Calculated properties

compound, symmetry, case, theory, remark, result, lab value
SnSi3CGe3, Pmm2, -, GFN1-xTB (tight binding), -, B0 88 GPa, -
AlSBr, Pmn21, -, optB88-vdW, -, formation energy -1.43 eV atom⁻¹, -
Sc2HfRh2, "P-3m1, #164", -, HSE06, -, formation energy -0.91 eV atom⁻¹, -
TiTaMnNi, F-43m, -0.5% biaxial strain in the (001) plane, HSE06, -, V/N 13.6 A^3/atom, -
MgO, -, "+1.6% [110] uniaxial strain, lateral dimensions fixed", rigid-ion Morse (force field), -, "E_strain 2.237 meV/atom; uniaxial stress (+ tensile, − compressive) 4.614 GPa", -
NiSi2, "Fm-3m, #225", biaxially strained by +1.5% in the (110) plane, LDA, -, wavenumber of the lowest-lying optical phonon at the Brillouin zone centre (negative if imaginary) 296.0 cm^-1, -
VCrIr3Ni3, "P-6m2, #187", -, LAK, doubtful, magnetization M 0.49 μB/atom, -
CsPbBr3, Cmcm, -, PBEsol, -, V/N 37.2 A^3/atom, CsPbBr3 (Pnma): volume = 39.83 Å³/atom (diffraction)
ordered CdCuSi0.5Ge0.5, "P-6m2, #187", -, PBEsol, -, B0 87 GPa, -
Ge3Si7, R3m, +1.5% biaxial strain in the (0001) plane, HSE06, without LO-TO splitting, highest-frequency Γ mode without LO–TO splitting 504 cm^-1, "Ge3Si7 (alloy, Fd-3m): highest zone-centre phonon = 499 cm⁻¹ (film, Raman)"
PbTe, "P63/mmc, #194", biaxially strained by -2.4% in the (11-20) plane, LC-ωPBE+SOC, -, calculated band gap 2.97 eV, "unstrained PbTe (rock-salt, Fm-3m): band gap = 0.3 eV"
Fe7NiN2, I4/mmm, -, PBEsol, doubtful: two programs disagree under PBEsol, spin polarization near the Fermi level -12.96 %, -
Pd4Ag, "C2/m, #12", -, HSE06, -, calculated band gap 0.00 eV, -
ordered In0.25Ga0.75Sb0.75As0.25, "Pmm2, #25", -0.75% axial strain in the [100] direction, r2SCAN, -, lattice parameter along the a axis 4.295 Å; lattice constant b 8.703 Å; length of lattice vector c 6.122 Å; density 5.545 g/cc; nearest-neighbor distance averaged over all atoms 2.599 Å; shortest As–neighbor distance in the first coordination shell 2.500 Å, -
Ba2SrZrAl2O9, "P-3m1, #164", -, HSE06, -, V/N 12.5 A^3/atom, -
ordered NaAgSe0.5Te0.5, "P-6m2, #187", -, HSE06, -, calculated band gap 0.51 eV, -
HfTaW4, "Cmmm, #65", -, PET-OMAD-S (machine-learned potential), -, isotropic shear modulus μ (Hill approximation) 86.04 GPa; VRH Young's modulus 228.6 GPa; Poisson's ratio from the Hill-averaged bulk and shear moduli 0.329; longitudinal sound velocity vl (polycrystalline) 4.311 km s⁻¹; shear sound speed (polycrystalline) 2.178 km s⁻¹; elastic-constant Debye temperature TD 284.4 K, -
α-Sb2Te3, -, -1.6% axial strain in the [1-100] direction, r2SCAN+D3(BJ), -, mean strain normal to the load axis 0.535 %, -
AlPS3Se, P1, +0.8% biaxial strain in the (001) plane, r2SCAN, -, E_strain 0.207 meV/atom; average in-plane stress (tensile positive) 0.177 GPa, -
Nb4Ru, "I4/m, #87", -, PBEsol, -, B0 212 GPa, -
SnSi4C, "Cm, #8", -, PBEsol, -, V/N 18.6 A^3/atom, -
La2PtGe, "Amm2, #38", -, HISS, -, calculated band gap 0.00 eV, -
Fe2Ni2Al, "R-3m, #166", -, SevenNet-0 (machine-learned potential), without LO-TO splitting, highest-frequency Γ mode without LO–TO splitting 350 cm^-1, -
AlBNP, "Pmm2, #25", +1.2% axial strain in the [001] direction, PET-MAD-S 1.6 (machine-learned potential), doubtful: it relaxed to a cell whose proportions differ from the given one's by over 8%, V/N 11.3 A^3/atom, -
SrMgAg5, I-4m2, +0.75% uniaxial strain along [001], r2SCAN, -, calculated band gap 0.00 eV, -
NiCuTe, "F-43m, #216", -, LDA, without LO-TO splitting, highest-frequency Γ mode without LO–TO splitting 227 cm^-1, -
ordered MgS0.5Te0.5, "P3m1, #156", at p = 1 GPa, PBE0, -, calculated minimum vertical band gap 3.070 eV, -
MgLa2TiO6, C2/m, +1.2% uniaxial strain along [001], CHGNet 0.3.0+D3(BJ) (machine-learned potential), -, "E_strain 1.029 meV/atom; uniaxial stress (+ tensile, − compressive) 2.309 GPa", -
V2Mn, "I4/mmm, #139", "-1.5% biaxial strain parallel to (110), zero out-of-plane strain", HISS, -, wavenumber of the lowest-lying optical phonon at the Brillouin zone centre (negative if imaginary) 276.8 cm^-1, -
Ca3Bi2Se6, "R-3m, #166", -, DD-r2SCANH, -, calculated band gap 1.77 eV, -
ordered CdS0.5Se0.25Te0.25, "I-42m, #121", -, MACE-MPA-0 (machine-learned potential), -, V/N 29.6 A^3/atom, -
AgSbSe, "C2/m, #12", -, PET-OMat-S (machine-learned potential), -, B0 29 GPa, -